Q: What does r2SCAN+SOC give for tetragonal La<sub>2</sub>MgO<sub>4</sub> [I4/mmm]?
A: The r2SCAN gap with the coupling is 2.86 eV.

Task: estimate the r2SCAN+SOC result for monoclinic La<sub>2</sub>P<sub>3</sub>N<sub>7</sub> [C2/c].
Answer: r2SCAN gap with the coupling 3.16 eV

Task: estimate the r2SCAN+SOC result for Cs2Li2PuO6 [R-3m].
Answer: r2SCAN gap with the coupling 0.36 eV

Task: estimate the r2SCAN+SOC result for monoclinic KInSi<sub>2</sub>O<sub>6</sub> [C2/c].
Answer: r2SCAN gap with the coupling 4.37 eV

Task: estimate the r2SCAN+SOC result for trigonal BaCu<sub>2</sub>GeS<sub>4</sub> [P3<sub>1</sub>21].
Answer: r2SCAN gap with the coupling 1.43 eV
Experiment gives BaCu2GeS4 (P3121) a band gap of 2.49 eV (UV-vis diffuse reflectance).

Task: estimate the r2SCAN+SOC result for triclinic Cs<sub>2</sub>CdCr<sub>4</sub>O<sub>14</sub>·2H<sub>2</sub>O [P-1].
Answer: r2SCAN gap with the coupling 2.98 eV

Q: What does r2SCAN+SOC give for matlockite (PbClF) [P4/nmm]?
A: The r2SCAN gap with the coupling is 3.55 eV.
As measured, PbClF (P4/nmm) has a band gap of 5.2 eV (single crystal, reflection spectroscopy).

Task: estimate the r2SCAN+SOC result for tetragonal KNaPdH<sub>4</sub> [I-4m2].
Answer: r2SCAN gap with the coupling 2.66 eV

Task: estimate the r2SCAN+SOC result for orthorhombic La<sub>4</sub>NiO<sub>8</sub> [Cmmm].
Answer: r2SCAN gap with the coupling 1.05 eV

Q: What does r2SCAN+SOC give for triclinic C<sub>11</sub>H<sub>9</sub>ClN<sub>2</sub> [P-1]?
A: The r2SCAN gap with the coupling is 2.94 eV.

Q: What does r2SCAN+SOC give for PtS2Cl2 [C2/m]?
A: The r2SCAN gap with the coupling is 0.98 eV.

Q: What does r2SCAN+SOC give for tetragonal CsK<sub>2</sub>PdF<sub>5</sub> [P4/mbm]?
A: The r2SCAN gap with the coupling is 2.64 eV.

Q: What does r2SCAN+SOC give for trigonal Mg<sub>2</sub>ZnAs<sub>2</sub> [P3m1]?
A: The r2SCAN gap with the coupling is 0.90 eV.

Q: What does r2SCAN+SOC give for NaYSnCl6 [P-31c]?
A: The r2SCAN gap with the coupling is 3.45 eV.

Q: What does r2SCAN+SOC give for orthorhombic Mg<sub>2</sub>BN<sub>2</sub>Cl [Pbca]?
A: The r2SCAN gap with the coupling is 4.36 eV.

Task: estimate the r2SCAN+SOC result for rhombohedral CuCoS<sub>2</sub> [R-3m].
Answer: r2SCAN gap with the coupling 0.51 eV